DFT results

compound & space group & case & theory & result & observed \\
\hline
CuSr2O2I & R-3m & -0.8% (0001) biaxial strain & HSE06 & computed direct gap Eg,dir 4.230 eV; strain energy Es 1.192 meV per atom; average in-plane normal stress (+ tensile, − compressive) -0.810 GPa & - \\
SrNS4 & P-1 & - & HSE06 & computed direct gap Eg,dir 1.349 eV & - \\
ordered Cd0.75Mg0.25S0.75Se0.25 & P4/mmm & - & r2SCAN & computed direct gap Eg,dir 1.213 eV & - \\
magnesium orthotitanate & Imma & - & LDA & computed direct gap Eg,dir 3.555 eV & - \\
ordered Sc0.2Al0.8N & Immm & - & r2SCAN & computed direct gap Eg,dir 2.570 eV & Sc0.2Al0.8N (wurtzite, P63mc): band gap 5.4 eV (film, optical absorption) \\
C12H12S4 & P21/c & under 2 GPa & r2SCANh & computed direct gap Eg,dir 2.003 eV & - \\
TiNa2N2 & P-3m1 & using the Cu2TiN2 cell parameters & HISS & computed direct gap Eg,dir 1.417 eV; Poisson's ratio νH in the Hill approximation 0.263; longitudinal wave velocity of the polycrystalline aggregate 7.805 km/s; vt (polycrystal) 4.426 km/s; Debye temperature from elastic constants 678.2 K & - \\
C4H10N2O4 & P212121 & -0.5% (001) biaxial strain & r2SCAN+D3(BJ) & computed direct gap Eg,dir 5.380 eV & unstrained C4H10N2O4 (P212121): optical gap 5.1 eV (single crystal, UV-vis absorbance and diffuse reflectance edge) \\